1. niobium oxide NbO₂ [Pbca, #61]: GGA-PBEsol DOS within ~0.4 eV of E_F 0.521 states/eV per atom, energy relative to the I41/a phase 44.93 meV/atom
2. tetragonal W₅Si₃: HSEsol DOS within ~0.4 eV of E_F 0.426 states/eV per atom
3. Mg₄GaPb intermetallic [Fd3̄m, #227]: BEEF-vdW DOS within ~0.4 eV of E_F 0.355 states/eV per atom
4. Ti₅NbIr₆ intermetallic [Immm, #71]: BEEF-vdW DOS within ~0.4 eV of E_F 0.652 states/eV per atom
5. Y₄Ir₇Pb₆ intermetallic [Im3̄m, #229], uniaxial strain ε = +1% along [001]: OFR2 DOS within ~0.4 eV of E_F 0.412 states/eV per atom
6. zirconium tungsten titanium carbide Zr₂WTi₂C₅ [R3̄m, #166], R3̄m-ordered, unlike-pair fraction 0%: r²SCAN DOS within ~0.4 eV of E_F 0.223 states/eV per atom
7. barium cobalt niobium oxide Ba₃CoNb₂O₉ [P3̄m1, #164], [0001]–[112̄0] shear strain: +4.5%: GGA-PBEsol DOS within ~0.4 eV of E_F 0.228 states/eV per atom, near-E_F spin polarization -92.66 %, largest single-site spin moment (m_max) 2.577 Bohr magnetons, elastic strain energy 5.178 meV/atom, shear stress component 2.900 GPa [lab value: unstrained Ba3CoNb2O9 (P-3m1): ordered moment = 0.97 μB (for Co, 0.24 K, neutron powder diffraction)]
8. Fe₃Pd₅ intermetallic [Cmmm, #65], AFM, alternating (100) planes: LAK DOS within ~0.4 eV of E_F 0.620 states/eV per atom, largest single-site spin moment (m_max) 3.509 Bohr magnetons
9. ordered WReS₂.₅Te₁.₅ [P3m1, #156], (0001) biaxial strain, ε = -2%: WC DOS within ~0.4 eV of E_F 0.314 states/eV per atom
10. In5BP4Sb2 [Cm]: MGGAC DOS within ~0.4 eV of E_F 0.065 states/eV per atom
11. Zr₃TaNb₈ intermetallic [R3m, #160]: GAM DOS within ~0.4 eV of E_F 1.694 states/eV per atom
12. Pd6Mn5Fe [C2/m]: GGA-PBEsol (remark: not the ground state) DOS within ~0.4 eV of E_F 0.768 states/eV per atom, near-E_F spin polarization -39.80 %, largest single-site spin moment (m_max) 3.785 Bohr magnetons
13. α-Co [P6₃/mmc, #194], ↑↑↓↓: AM05 DOS within ~0.4 eV of E_F 1.575 states/eV per atom, largest single-site spin moment (m_max) 1.347 Bohr magnetons, relative energy vs. the run started with all spins parallel 114.9 meV per Co atom [lab value: Co (P63/mmc): ordered moment = 1.71 μB (powder, for Co)]
14. Au₂Cu₇Sn₃ intermetallic [P3m1, #156], cell parameters taken from Ni₂Cu₇Sn₃: GGA-PBEsol DOS within ~0.4 eV of E_F 0.208 states/eV per atom
15. Sc₆Cu₂Ga₃Sn intermetallic [I4mm, #107]: HSE DOS within ~0.4 eV of E_F 0.477 states/eV per atom
16. zirconium iridium silicide ZrIrSi [P2₁/m, #11]: HSE DOS within ~0.4 eV of E_F 0.429 states/eV per atom
17. Pt₉LiAg₂ intermetallic [P3̄m1, #164], (0001) biaxial strain, ε = -0.8%: GGA-PBEsol DOS within ~0.4 eV of E_F 0.771 states/eV per atom, elastic strain energy 2.479 meV/atom, mean biaxial stress (tension positive) -3.295 GPa
18. W₆Cu₇ intermetallic [R3̄m, #166], uniaxial strain ε = +2% along [11̄00]: HSE DOS within ~0.4 eV of E_F 0.461 states/eV per atom
19. MnOsCo6Ga4 [I4/mmm]: GGA-PBEsol DOS within ~0.4 eV of E_F 0.892 states/eV per atom, near-E_F spin polarization 8.34 %, largest single-site spin moment (m_max) 2.006 Bohr magnetons
20. zirconium tantalum carbide Zr₃TaC₂ [Pm, #6]: r2SCAN+rVV10 DOS within ~0.4 eV of E_F 0.659 states/eV per atom
21. Nb₂Sn₃SSe₉ [P3m1, #156], (0001) biaxial strain, ε = +3%: LDA DOS within ~0.4 eV of E_F 0.361 states/eV per atom
22. Ru12Al2In [I4/m]: BLYP (remark: doubtful: the average over energy may be far from the value at the Fermi level itself, and can even change the other way) DOS within ~0.4 eV of E_F 1.174 states/eV per atom
23. CoAu₆Al intermetallic [P4/mmm, #123]: GGA-PBEsol (remark: not the ground state) DOS within ~0.4 eV of E_F 0.730 states/eV per atom, largest single-site spin moment (m_max) 1.660 Bohr magnetons
24. Te3P4 [R-3m], on the lattice of Te3As4: r2SCAN+D3(BJ) (remark: doubtful: a control may not isolate what it is meant to, or may not be quite as described) DOS within ~0.4 eV of E_F 0.275 states/eV per atom
25. RhSn₂ intermetallic [Cmce, #64], (010) biaxial strain, ε = +1%: HSE12 DOS within ~0.4 eV of E_F 0.271 states/eV per atom, elastic strain energy 2.608 meV/atom, mean biaxial stress (tension positive) 2.118 GPa
26. Fe2PdNi5 [Pbam]: GGA-PBEsol DOS within ~0.4 eV of E_F 0.882 states/eV per atom, near-E_F spin polarization -63.11 %, largest single-site spin moment (m_max) 2.919 Bohr magnetons
27. Pd₉NiAg₂ intermetallic [P4/mmm, #123], (001) biaxial strain, ε = -1%: TM DOS within ~0.4 eV of E_F 1.139 states/eV per atom, near-E_F spin polarization -22.32 %
28. Ni3Ti-type TiPt₃, [0001]–[112̄0] shear strain: +2.25%: r²SCAN DOS within ~0.4 eV of E_F 0.500 states/eV per atom, elastic strain energy 2.266 meV/atom, shear stress component 2.107 GPa
29. La3YAu4Si4 [C2/m]: r²SCAN DOS within ~0.4 eV of E_F 0.448 states/eV per atom
30. uranium rhenium oxide U₃ReO₁₂ [Im3̄m, #229]: TM (remark: doubtful) DOS within ~0.4 eV of E_F 0.605 states/eV per atom, near-E_F spin polarization 42.18 %
31. copper platinum cobalt oxide CuPtCo₂O₄ [P2/c, #13]: GGA-PBEsol (remark: doubtful: two programs disagree under PBEsol) DOS within ~0.4 eV of E_F 0.553 states/eV per atom
32. barium scandium hafnium oxide Ba₃Sc₂HfO₉ [P3̄m1, #164], (0001) biaxial strain, ε = -0.5%: r²SCAN DOS within ~0.4 eV of E_F 0.792 states/eV per atom, elastic strain energy 0.699 meV/atom, mean biaxial stress (tension positive) -1.212 GPa